{"compound": "NbC", "space_group": "Fm-3m", "system": "on the lattice of VC", "method": "DFT-PBE", "remark": "without LO-TO splitting", "highest optical phonon frequency at Γ [cm-1]": 759}
{"compound": "rhombohedral Al8C4S3O", "space_group": "R3m", "system": "(0001) in-plane biaxial strain of +1.5%", "method": "PET-OMat-S (machine-learned potential)", "strain energy [meV atom⁻¹]": 5.995, "average in-plane stress (tensile positive) [GPa]": 4.127}
{"compound": "monoclinic CoPt3Ge4", "space_group": "Pm", "method": "MACE-MPA-0 (machine-learned potential)", "remark": "without LO-TO splitting", "highest optical phonon frequency at Γ [cm-1]": 248}
{"compound": "monoclinic YLaAl2O6", "space_group": "P2_1/c", "method": "DFT-PBE", "remark": "doubtful: it includes the strain energy of another functional's geometry", "formation energy from the elements [eV per atom]": -3.05}
{"compound": "monoclinic ordered W0.75Mo0.25Se0.5Te1.5", "space_group": "Pm", "method": "DFT (LDA)", "remark": "doubtful: it includes the strain energy of another functional's geometry", "formation energy from the elements [eV per atom]": -0.26}
{"compound": "tetragonal CoAgZn2", "space_group": "P4/mmm", "system": "(001) in-plane biaxial strain of -0.5%", "method": "DFT (r2SCAN)", "avg. Fermi velocity vF [10⁵ m/s]": 5.048}
{"compound": "hcp Ag", "method": "SevenNet-0 (machine-learned potential)", "volume per atom [Å³/atom]": 18.1, "experiment": "volume 17.81 Å³/atom (diffraction)"}
{"compound": "cubic ordered BaZr0.5Hf0.5O3", "space_group": "Fm-3m", "method": "DFT (r2SCAN)", "remark": "doubtful", "hole eff. mass (directional harmonic avg.) [m_0]": 1.259}
{"compound": "triclinic CdSnSiGeO7", "space_group": "P1", "system": "(001) in-plane biaxial strain of -2%", "method": "SevenNet-0+D3(BJ) (machine-learned potential)", "strain energy [meV atom⁻¹]": 6.392, "average in-plane stress (tensile positive) [GPa]": -4.068}
{"compound": "monoclinic ordered W0.5Mo0.5O3", "space_group": "P2_1", "system": "(001) in-plane biaxial strain of +2.4%", "method": "DFT-PBEsol", "strain energy [meV atom⁻¹]": 2.505, "average in-plane stress (tensile positive) [GPa]": 1.552}
{"compound": "GaAlO3", "space_group": "Cm", "method": "SevenNet-l3i5 (machine-learned potential)", "volume per atom [Å³/atom]": 10.3}
{"compound": "cubic Ag2AuBi", "space_group": "F-43m", "method": "DFT-PBE", "remark": "without LO-TO splitting", "highest optical phonon frequency at Γ [cm-1]": 86}
{"compound": "rutile-type ZnF2", "system": "under uniaxial strain of +3% in the [001] direction, other dimensions fixed", "method": "DFT-PBEsol", "remark": "doubtful", "hole eff. mass (directional harmonic avg.) [m_0]": 1.745}
{"compound": "rhombohedral ordered Cs2Hg0.5Cd0.5Te", "space_group": "R-3m", "system": "(0001) in-plane biaxial strain of +2%", "method": "DFT-PBE", "volume per atom [Å³/atom]": 49.1}
{"compound": "hexagonal ordered ScGa0.5Al0.5O3", "space_group": "P-6m2", "method": "DFT (LDA)", "remark": "doubtful: it includes the strain energy of another functional's geometry", "formation energy from the elements [eV per atom]": -3.33}
{"compound": "InSc2N3", "space_group": "Immm", "system": "on the lattice of YSc2N3", "method": "DFT-PBE", "bulk modulus [GPa]": 149}
{"compound": "cubic TiNbRu4", "space_group": "F-43m", "method": "DFT-PBEsol", "remark": "doubtful", "D(E) averaged from about 0.2 eV below to about 0.2 eV above EF [states/eV per atom]": 1.181}
{"compound": "TaInPBr", "system": "sheet", "method": "HSE03", "remark": "doubtful: the step to a band edge, which was taken from another method's bands, may not hold here", "WF [eV]": 3.94}
{"compound": "tetragonal NaLaTi2O6", "space_group": "P4/mmm", "method": "MACE-MPA-0 (machine-learned potential)", "volume per atom [Å³/atom]": 12.0}
{"compound": "TiSn3S8", "system": "nanosheet, in the ZrSn3S8 lattice", "method": "rSCAN", "hole eff. mass (directional harmonic avg.) [m_0]": 0.369}
{"compound": "monoclinic Ge2Sb2SeTe4", "space_group": "Cm", "system": "(010) in-plane biaxial strain of -4.5%", "method": "MACE-MPA-0 (machine-learned potential)", "strain energy [meV atom⁻¹]": 17.16, "average in-plane stress (tensile positive) [GPa]": -2.612}
{"compound": "hexagonal ordered Si0.5Ge0.5", "space_group": "P6_3mc", "system": "(11-20) in-plane biaxial strain of -1.5%", "method": "DFT-PBEsol", "lowest zone-centre optic mode frequency (negative when imaginary) [cm-1]": 49.11}
{"compound": "cubic LiAg7", "space_group": "Fm-3m", "system": "under uniaxial strain of -1.6% in the [110] direction", "method": "GFN1-xTB (tight binding)", "volume per atom [Å³/atom]": 18.3}
{"compound": "monoclinic Bi4PO4I", "space_group": "C2/m", "method": "HSE06@PBE", "calculated minimum direct band gap [eV]": 0.838}
{"compound": "Nb2SeTe3", "system": "sheet, +0.8% uniaxial strain along a shortest lattice vector", "method": "DFT (r2SCAN)", "calculated bandgap [eV]": 0.00}
{"compound": "1T-HfSe2", "system": "under uniaxial strain of -1% in the [11-20] direction", "method": "DFT (LDA)", "remark": "without LO-TO splitting", "highest optical phonon frequency at Γ [cm-1]": 221}
{"compound": "CaHfPt2", "space_group": "Amm2", "method": "PET-OMAD-S (machine-learned potential)", "lowest zone-centre optic mode frequency (negative when imaginary) [cm-1]": 78.62}
{"compound": "ScGaN2", "space_group": "P3m1", "method": "PW91", "hole eff. mass (directional harmonic avg.) [m_0]": 0.660}
{"compound": "NbNi9Ga2", "space_group": "P4/mmm", "system": "-1% biaxial strain in the (001) plane", "method": "DFT-PBE", "remark": "doubtful: the average over energy may be far from the value at the Fermi level itself, and can even change the other way", "D(E) averaged from about 0.4 eV below to about 0.4 eV above EF [states/eV per atom]": 0.530}
{"compound": "tetragonal ordered In0.5Ga0.25Al0.25N", "space_group": "I-4", "system": "(001) in-plane biaxial strain of +1.5%", "method": "PBE+D3", "strain energy [meV atom⁻¹]": 3.435, "average in-plane stress (tensile positive) [GPa]": 2.707}
{"compound": "rhombohedral ordered Mg0.5Zn0.5O", "space_group": "R-3m", "method": "rigid-ion Morse (force field)", "configurational energy (C2/m ordering taken as zero) [meV atom⁻¹]": -0.097}
{"compound": "trigonal In3PAsSb", "space_group": "P3m1", "method": "DFT-PBEsol", "formation energy from the elements [eV per atom]": -0.12}